BEEF-vdW predicts that K₂TeBr₄ in I4/mmm has a modulus of rigidity (Hill average) of 5.04 GPa, a Hill Young's modulus E_H of 13.01 GPa, an elastic stiffness c11 of 25.00 GPa, an elastic stiffness c12 of 5.72 GPa and an elastic stiffness c13 of 3.73 GPa. MACE-MPA-0 (machine-learned potential) predicts that Mg2ZrS3O in Cm has a modulus of rigidity (Hill average) of 19.69 GPa, a Hill Young's modulus E_H of 49.39 GPa, a maximum zone-centre vibrational frequency of the computational cell of 497.6 1/cm, a Poisson's ratio (Voigt–Reuss–Hill average) of 0.254, a polycrystalline P-wave velocity of 4.627 km s⁻¹ and a transverse acoustic velocity v_T in polycrystalline form of 2.656 km s⁻¹. DFT-PBEsol gives Rb₂PbCd₂Se₄ in C2/m a modulus of rigidity (Hill average) of 13.53 GPa, a Hill Young's modulus E_H of 34.40 GPa, a Poisson's ratio (Voigt–Reuss–Hill average) of 0.272, a polycrystalline P-wave velocity of 2.780 km s⁻¹ and a transverse acoustic velocity v_T in polycrystalline form of 1.557 km s⁻¹. DFT-PBEsol predicts that ordered YSc₀.₅In₀.₅N₂ in P4/mmm has a modulus of rigidity (Hill average) of 120.8 GPa, a Hill Young's modulus E_H of 295.1 GPa, an elastic stiffness c11 of 329.4 GPa, an elastic stiffness c12 of 99.98 GPa, an elastic stiffness c13 of 97.01 GPa and an elastic stiffness c33 of 341.4 GPa. PET-OMat-S (machine-learned potential) gives SnRuGe in F4̄3m a modulus of rigidity (Hill average) of 28.25 GPa, a Hill Young's modulus E_H of 78.22 GPa, an elastic stiffness c11 of 154.5 GPa, an elastic stiffness c12 of 91.90 GPa, an elastic stiffness c44 of 26.37 GPa and a Poisson's ratio (Voigt–Reuss–Hill average) of 0.384. DFT-PBEsol predicts that ZnIn₄As₄S in R3m has a modulus of rigidity (Hill average) of 25.73 GPa, a Hill Young's modulus E_H of 67.07 GPa, an elastic stiffness c11 of 95.48 GPa, an elastic stiffness c12 of 40.59 GPa, an elastic stiffness c13 of 33.32 GPa and an elastic stiffness c33 of 105.6 GPa. MACE-MPA-0 (machine-learned potential) predicts that B5N2P2As in Imm2 (remark: doubtful: it relaxed to a cell whose proportions differ from the given one's by over 8%) has a modulus of rigidity (Hill average) of 133.0 GPa, a Hill Young's modulus E_H of 331.4 GPa, a Poisson's ratio (Voigt–Reuss–Hill average) of 0.246, an empirically estimated Vickers hardness of 20.08 GPa, a polycrystalline P-wave velocity of 10.16 km s⁻¹ and a transverse acoustic velocity v_T in polycrystalline form of 5.899 km s⁻¹. PET-OMAD-S (machine-learned potential) gives BeInAlSe₄ in I4̄ a modulus of rigidity (Hill average) of 25.43 GPa, a Hill Young's modulus E_H of 63.91 GPa, an elastic stiffness c11 of 65.65 GPa, an elastic stiffness c12 of 30.03 GPa, an elastic stiffness c13 of 34.80 GPa and an elastic stiffness c33 of 63.14 GPa. DFT-PBEsol gives ordered GaP₀.₂₅As₀.₂₅Sb₀.₅ in P4̄m2 a modulus of rigidity (Hill average) of 35.09 GPa, a Hill Young's modulus E_H of 88.17 GPa, an elastic stiffness c11 of 111.3 GPa, an elastic stiffness c12 of 26.97 GPa, an elastic stiffness c13 of 43.08 GPa and an elastic stiffness c33 of 93.52 GPa. DFT-r2SCAN predicts that BaBO3 in P1 has a modulus of rigidity (Hill average) of 18.76 GPa, a Hill Young's modulus E_H of 48.72 GPa, a Poisson's ratio (Voigt–Reuss–Hill average) of 0.299, a polycrystalline P-wave velocity of 3.970 km s⁻¹ and a transverse acoustic velocity v_T in polycrystalline form of 2.127 km s⁻¹. PET-MAD-S 1.6 (machine-learned potential) predicts that Ga₅AlP₃N₃ in P3m1 has a modulus of rigidity (Hill average) of 66.61 GPa, a Hill Young's modulus E_H of 167.8 GPa, an elastic stiffness c11 of 204.0 GPa, an elastic stiffness c12 of 62.32 GPa, an elastic stiffness c13 of 64.65 GPa and an elastic stiffness c33 of 262.0 GPa. DFT-r2SCAN gives rock-salt GaN in Fm-3m a modulus of rigidity (Hill average) of 164.5 GPa, a Hill Young's modulus E_H of 403.5 GPa, an elastic stiffness c11 of 375.6 GPa, an elastic stiffness c12 of 180.6 GPa and an elastic stiffness c44 of 233.6 GPa. Experimentally, GaN (P63mc) has a shear modulus of 123 GPa (isotropic average of measured elastic constants) and a Young's modulus of 308 GPa (single crystal). PET-OMAD-S (machine-learned potential) predicts that ScPb2NbO6 in Amm2 has a modulus of rigidity (Hill average) of 46.75 GPa, a Hill Young's modulus E_H of 122.0 GPa, a Poisson's ratio (Voigt–Reuss–Hill average) of 0.304, a polycrystalline P-wave velocity of 4.601 km s⁻¹, a transverse acoustic velocity v_T in polycrystalline form of 2.440 km s⁻¹ and a Debye temperature from elastic constants of 339.2 K. PET-MAD-S 1.6 (machine-learned potential) gives NbWTiC₃ in P3m1 a modulus of rigidity (Hill average) of 65.73 GPa, a Hill Young's modulus E_H of 177.6 GPa, an elastic stiffness c11 of 291.1 GPa, an elastic stiffness c12 of 162.9 GPa, an elastic stiffness c13 of 146.4 GPa and an elastic stiffness c33 of 292.3 GPa. DFT-HSE06 predicts that BaSrZn2Si2 in P-3m1 has a modulus of rigidity (Hill average) of 39.84 GPa, a Hill Young's modulus E_H of 94.16 GPa, an elastic stiffness c11 of 121.2 GPa, an elastic stiffness c12 of 19.12 GPa, an elastic stiffness c13 of 24.57 GPa and an elastic stiffness c33 of 74.16 GPa. MACE-MPA-0 (machine-learned potential) gives Ti₂PtPd in P4/mmm a modulus of rigidity (Hill average) of 50.23 GPa, a Hill Young's modulus E_H of 137.5 GPa, an elastic stiffness c11 of 208.9 GPa, an elastic stiffness c12 of 146.4 GPa, an elastic stiffness c13 of 152.7 GPa and an elastic stiffness c33 of 268.9 GPa. PET-OMat-S (machine-learned potential) predicts that CuGaSeS in Cc has a modulus of rigidity (Hill average) of 31.15 GPa, a Hill Young's modulus E_H of 80.86 GPa, a maximum zone-centre vibrational frequency of the computational cell of 318.3 1/cm, a mixing enthalpy with respect to I4̄2d CuGaSe₂ and I4̄2d CuGaS₂ of 4.683 meV per atom, a Poisson's ratio (Voigt–Reuss–Hill average) of 0.298 and a polycrystalline P-wave velocity of 4.708 km s⁻¹. PET-OMAD-S+D3(BJ) (machine-learned potential) predicts that Sr₆SSe₃Te₂ in C2/m has a modulus of rigidity (Hill average) of 27.54 GPa, a Hill Young's modulus E_H of 67.76 GPa, a maximum zone-centre vibrational frequency of the computational cell of 192.7 1/cm, a Poisson's ratio (Voigt–Reuss–Hill average) of 0.230, a polycrystalline P-wave velocity of 4.025 km s⁻¹ and a transverse acoustic velocity v_T in polycrystalline form of 2.382 km s⁻¹. PET-OMAD-S+D3(BJ) (machine-learned potential) predicts that BiSb₃S₆ in Cm has a modulus of rigidity (Hill average) of 16.35 GPa, a Hill Young's modulus E_H of 43.73 GPa and a Poisson's ratio (Voigt–Reuss–Hill average) of 0.338. PET-OMAD-S (machine-learned potential) predicts that MgBe₂Te₃ in Cc has a modulus of rigidity (Hill average) of 23.89 GPa, a Hill Young's modulus E_H of 61.56 GPa, a Poisson's ratio (Voigt–Reuss–Hill average) of 0.288, a polycrystalline P-wave velocity of 4.164 km s⁻¹, a transverse acoustic velocity v_T in polycrystalline form of 2.271 km s⁻¹ and a Debye temperature from elastic constants of 256.6 K. PET-OMat-S (machine-learned potential) gives NbW3CN3 in P3m1 a modulus of rigidity (Hill average) of 163.2 GPa, a Hill Young's modulus E_H of 422.8 GPa, an elastic stiffness c11 of 604.2 GPa, an elastic stiffness c12 of 196.8 GPa, an elastic stiffness c13 of 209.9 GPa and an elastic stiffness c33 of 657.3 GPa. DFT-PBEsol gives MgSc2HfO6 in R3 a modulus of rigidity (Hill average) of 80.42 GPa, a Hill Young's modulus E_H of 208.5 GPa, an elastic stiffness c11 of 304.7 GPa, an elastic stiffness c12 of 145.4 GPa, an elastic stiffness c13 of 102.8 GPa and an elastic stiffness c33 of 245.8 GPa. PET-OMat-S (machine-learned potential) predicts that Cr₃Co₄Ge₂ in P3̄m1 has a modulus of rigidity (Hill average) of 55.81 GPa, a Hill Young's modulus E_H of 151.2 GPa, an elastic stiffness c11 of 275.8 GPa, an elastic stiffness c12 of 131.3 GPa, an elastic stiffness c13 of 102.3 GPa and an elastic stiffness c33 of 334.6 GPa. MACE-MPA-0 (machine-learned potential) gives Hf₃Pd₂Zn in P4mm a modulus of rigidity (Hill average) of 35.85 GPa, a Hill Young's modulus E_H of 98.43 GPa, an elastic stiffness c11 of 188.5 GPa, an elastic stiffness c12 of 93.59 GPa, an elastic stiffness c13 of 123.2 GPa and an elastic stiffness c33 of 126.7 GPa. PET-OMAD-S (machine-learned potential) gives Rb₅AuO₂Te in P4/mmm a modulus of rigidity (Hill average) of 9.99 GPa, a Hill Young's modulus E_H of 26.04 GPa, an elastic stiffness c11 of 40.25 GPa, an elastic stiffness c12 of 9.07 GPa, an elastic stiffness c13 of 12.37 GPa and an elastic stiffness c33 of 52.56 GPa. PET-MAD-S 1.6+D3(BJ) (machine-learned potential) predicts that Zn₆Se₅O in P31m has a modulus of rigidity (Hill average) of 30.47 GPa, a Hill Young's modulus E_H of 80.29 GPa, a maximum zone-centre vibrational frequency of the computational cell of 439.9 1/cm, a mixing enthalpy with respect to P63mc ZnO and P63mc ZnSe of 54.17 meV per atom, a Poisson's ratio (Voigt–Reuss–Hill average) of 0.318 and a polycrystalline P-wave velocity of 4.545 km s⁻¹. SevenNet-l3i5 (machine-learned potential) gives FeAl₂Si in P6₃/mmc a modulus of rigidity (Hill average) of 52.64 GPa, a Hill Young's modulus E_H of 139.5 GPa, an elastic stiffness c11 of 246.5 GPa, an elastic stiffness c12 of 140.6 GPa, an elastic stiffness c13 of 81.23 GPa and an elastic stiffness c33 of 156.3 GPa. MACE-MPA-0 (machine-learned potential) predicts that ordered AlP₀.₇₅As₀.₂₅ in P4̄m2 has a modulus of rigidity (Hill average) of 42.75 GPa, a Hill Young's modulus E_H of 111.4 GPa, an elastic stiffness c11 of 161.4 GPa, an elastic stiffness c12 of 44.15 GPa, an elastic stiffness c13 of 77.00 GPa and an elastic stiffness c33 of 129.1 GPa. PET-OMAD-S (machine-learned potential) gives AgBGeO₄ in I4̄ a modulus of rigidity (Hill average) of 41.69 GPa, a Hill Young's modulus E_H of 110.2 GPa, an elastic stiffness c11 of 165.8 GPa, an elastic stiffness c12 of 76.75 GPa, an elastic stiffness c13 of 81.88 GPa and an elastic stiffness c33 of 122.2 GPa. PET-OMat-S (machine-learned potential) gives Zr₅Ir in Cmmm a modulus of rigidity (Hill average) of 21.77 GPa, a Hill Young's modulus E_H of 61.21 GPa, a Poisson's ratio (Voigt–Reuss–Hill average) of 0.406, a polycrystalline P-wave velocity of 3.974 km s⁻¹, a transverse acoustic velocity v_T in polycrystalline form of 1.582 km s⁻¹ and a Debye temperature from elastic constants of 194.6 K. MACE-MPA-0 (machine-learned potential) predicts that BaSrIrNiO₆ in F4̄3m has a modulus of rigidity (Hill average) of 61.34 GPa, a Hill Young's modulus E_H of 158.8 GPa, a maximum zone-centre vibrational frequency of the computational cell of 717.5 1/cm, a Poisson's ratio (Voigt–Reuss–Hill average) of 0.295, a polycrystalline P-wave velocity of 5.407 km s⁻¹ and a transverse acoustic velocity v_T in polycrystalline form of 2.917 km s⁻¹. DFT-PBEsol gives ordered Cd₀.₆Hg₀.₄Te in Imm2 a modulus of rigidity (Hill average) of 14.08 GPa, a Hill Young's modulus E_H of 37.96 GPa, a Poisson's ratio (Voigt–Reuss–Hill average) of 0.348, a polycrystalline P-wave velocity of 3.008 km s⁻¹, a transverse acoustic velocity v_T in polycrystalline form of 1.454 km s⁻¹ and a Debye temperature from elastic constants of 149.7 K.